DFT results

| formula | space group | experiment | theory | modulus of rigidity [GPa] | E [GPa] | Poisson ratio | volumetric mass density [g/cm3] | bulk modulus (K) [GPa] | A_U |
|---|---|---|---|---|---|---|---|---|---|
| Pd3La2Si | Pmm2, #25 | - | r²SCAN | 20.3 | 56.6 | 0.39 | 7.76 | 83.0 | 0.80 |
| AlZnPdTi | F-43m, #216 | - | r²SCAN | 39.6 | 109 | 0.38 | 6.90 | 146 | 7.5 |
| Sc2MgHfAs4 | P2/m | - | r²SCAN | 58.5 | 145 | 0.24 | 6.02 | 91.8 | 0.30 |
| SrCo3Si2 | P6/mmm | - | r²SCAN | 87.7 | 219 | 0.25 | 6.21 | 143 | 0.36 |
| CoSbO4 | Cmmm, #65 | - | r2SCAN+U | 133 | 336 | 0.27 | 6.68 | 236 | 1.5 |
| Y2Se3 | Fddd | density = 5.13 g/cm³ | r2SCAN+rVV10 | 29.1 | 72.2 | 0.24 | 4.82 | 45.8 | 0.33 |
| Ba7B4S13 | C2/c | - | r2SCAN+rVV10 | 21.3 | 53.8 | 0.26 | 3.84 | 38.0 | 0.13 |
| InF4 | C2/m, #12 | - | r2SCAN+rVV10 | 7.6 | 20.5 | 0.34 | 4.06 | 3.9 | 17 |
| Co2Bi2O7 | Fd-3m, #227 | - | r2SCAN+U | 101 | 259 | 0.28 | 8.73 | 198 | 0.00 |
| Ni2MgO3 | P-3m1, #164 | - | r2SCAN+U | 117 | 293 | 0.25 | 5.71 | 197 | 0.01 |
| Li2FrP | Pmmn, #59 | - | r2SCAN+rVV10 | 13.2 | 33.1 | 0.26 | 4.38 | 22.4 | 2.3 |
| Nd2Si2O7 | P21/c | density = 5.04 g/cm³ (type G (pseudo-orthorhombic, P21/n), powder, X-ray density); Nd2Si2O7 (type A, P41): Young's modulus = 153 GPa (ceramic, 300 K, nanoindentation) | r²SCAN | 51.5 | 134 | 0.30 | 5.55 | 107 | 1.9 |